La6FeBr10 (P41): calculated and measured properties

Volume: calculated: r²SCAN+rVV10 30.06 Å³/atom | measured: 30.09 Å³/atom (293 K, diffraction)